First-principles data

| formula | space group | case | method | remark | result | expt. |
|---|---|---|---|---|---|---|
| Y3Ru2Zn4 | C2/m | +3% biaxial strain in the (001) plane | PBEsol | - | electronic DOS in a window of about ±0.2 eV centered on the Fermi energy 0.596 states/eV per atom; strain-induced change in total energy 12.94 meV per atom; mean in-plane stress σ∥ (positive = tensile) 3.725 GPa | - |
| trigonal CsGeO₆I | P312, no. 149 | - | r2SCAN | - | volume 16.8 Å³ per atom | - |
| hexagonal W₂MoSe₆ | P6̄m2, no. 187 | +1.5% biaxial strain in the (0001) plane | GFN1-xTB (tight binding) | doubtful: it relaxed to a cell whose proportions differ from the given one's by over 8% | theoretical band gap 0.91 eV | - |
| Ti2Al2WRu3 | P4mm | - | SevenNet-0 (machine-learned potential) | - | Hill-averaged shear modulus GH 58.26 GPa; Hill-averaged Young's modulus 159.3 GPa; elastic stiffness coefficient c11 270.4 GPa; elastic stiffness coefficient c12 166.2 GPa; elastic stiffness coefficient c13 169.9 GPa; elastic stiffness coefficient c33 251.0 GPa | - |
| tetragonal MgSn₅O₆ | P4mm, no. 99 | -1% biaxial strain in the (001) plane | r²SCAN+D3(BJ) | - | electron effective mass 0.37 m0 | - |
| MgAl2SnO6 | P-3m1 | - | SevenNet-0 (machine-learned potential) | without LO-TO splitting | highest optical phonon frequency at Γ 903 cm-1 | - |
| C7H6FN3O4S2 | P1 | -1.2% biaxial strain in the (001) plane | HSE06+D3 | - | largest N–ligand distance in the first coordination shell 1.296 Å | - |
| monoclinic Cd₄Zn₂S₃Te₃ | Cm, no. 8 | -0.5% biaxial strain in the (001) plane | GW (G0W0 from r²SCAN) | - | theoretical Eg^dir 1.143 eV | - |
| hexagonal Zr₂FeSi₃ | P6₃/mmc, no. 194 | - | PBEsol | - | elastic stiffness coefficient c33 368.1 GPa; elastic stiffness coefficient c44 113.0 GPa; VRH Poisson's ratio 0.251; aggregate compressional wave velocity VP 7.161 km/s; transverse acoustic velocity vT in polycrystalline form 4.129 km/s; θD from elastic constants 562.1 K | - |
| tetragonal La₂CoLiC | P4/mmm, no. 123 | - | PBEsol | - | frequency of the lowest Γ-point optical mode (negative values denote imaginary frequencies) 23.10 cm-1 | - |
| cubic TaCo₇ | Fm3̄m, no. 225 | - | PET-OMat-S (machine-learned potential) | - | formation energy -0.01 eV atom⁻¹ | - |
| L12 Fe₃Ga | Pm3̄m, no. 221 | +2% uniaxial strain along [110], other dimensions held | optB88-vdW+SOC | - | electronic DOS in a window of about ±0.2 eV centered on the Fermi energy 0.555 states/eV per atom; highest spin magnetic moment among all atomic sites 2.350 μ_B; maximum absolute local orbital moment 0.065 μ_B | unstrained Fe3Ga (Fm-3m): ordered moment = 2.5 μB (for Fe) |
| hexagonal LaLi₃Al₂ | P6/mmm, no. 191 | +0.5% uniaxial strain along [11-20] | LDA | - | theoretical band gap 0.00 eV | - |
| tetragonal Cs₂CrClBr₅ | I4mm, no. 107 | +1.2% biaxial strain in the (001) plane | HSE06 | - | highest spin magnetic moment among all atomic sites 3.029 μ_B | - |
| rhombohedral Y₂CoWO₆ | R3̄, no. 148 | spins ferromagnetic | PBEsol | - | volume 11.3 Å³ per atom | - |
| Ga4BNP4 | R3m | - | r2SCAN | - | formation energy -0.29 eV atom⁻¹ | - |
| monoclinic C₅H₅FIN | P2₁/m, no. 11 | - | rVV10 | doubtful | electron effective mass 2.02 m0 | - |
| Ru6CoNi3 | P4mm | -2.4% biaxial strain in the (001) plane | PBEsol | doubtful | magnetic moment 0.09 μB per atom | - |
| beta-plumbous oxide | - | at 1 GPa | HSE06 | - | theoretical Eg^dir 3.120 eV | PbO (P4/nmm) at ambient pressure: smallest direct gap = 2.84 eV (300 K, optical absorption) |
| tetragonal NaAlSiO₄ | I4̄, no. 82 | - | HSE06 | - | theoretical Eg^dir 6.636 eV | - |
| CaPt2AlSn | P4/nmm | -2% uniaxial strain along [110] | r2SCAN | - | average lateral strain 0.839 % | - |
| rhombohedral Pd₃Ni₃Ag₂AuIn₆ | R3, no. 146 | - | r2SCAN | - | a 7.567 Å; c 16.37 Å; ρ 9.802 g/cm³; average nearest-neighbor distance 2.648 Å | - |
| trigonal ordered PtS₀.₆Se₁.₂Te₀.₂ | P3m1, no. 156 | +0.75% biaxial strain in the (0001) plane | r²SCAN+D3(BJ) | - | electronic DOS in a window of about ±0.4 eV centered on the Fermi energy 0.248 states/eV per atom; strain-induced change in total energy 1.292 meV per atom; mean in-plane stress σ∥ (positive = tensile) 1.318 GPa | - |
| CsRbO8BrCl | R3m | - | PBEsol | - | volume 19.0 Å³ per atom | - |
| tetragonal GdHgAsO | P4/nmm, no. 129 | - | MACE-MPA-0 (machine-learned potential) | - | elastic stiffness coefficient c44 11.93 GPa; VRH Poisson's ratio 0.379; aggregate compressional wave velocity VP 3.607 km/s; transverse acoustic velocity vT in polycrystalline form 1.593 km/s; θD from elastic constants 199.3 K | - |
| orthorhombic RbAlS₂ | Immm, no. 71 | - | r2SCAN | - | electron effective mass 0.35 m0 | - |
| orthorhombic LaZnGa | Ima2, no. 46 | - | PET-OMat-S (machine-learned potential) | - | formation energy -0.55 eV atom⁻¹ | - |
| cubic La₂Zr₂O₇ (lanthanum zirconium oxide) | Fd3̄m, no. 227 | - | r²SCAN+SOC | - | volume 14.4 Å³ per atom | volume = 14.26 Å³/atom (diffraction) |
| tetragonal Ni₄Pt₅Cu | P4/mmm, no. 123 | - | r2SCAN | - | electronic DOS in a window of about ±0.2 eV centered on the Fermi energy 0.908 states/eV per atom; spin polarization near EF -59.08 %; highest spin magnetic moment among all atomic sites 1.013 μ_B | - |
| hexagonal RbBeP | P6₃/mmc, no. 194 | - | LDA | - | electron effective mass 0.31 m0 | - |
| Ba5Bi4 | Cmce | - | SevenNet-0+D3(BJ) (machine-learned potential) | - | frequency of the lowest Γ-point optical mode (negative values denote imaginary frequencies) 23.17 cm-1 | - |
| orthorhombic Cd₅ZnSTe₅ | Pmm2, no. 25 | - | GLLB-SC | - | electron effective mass 0.09 m0 | - |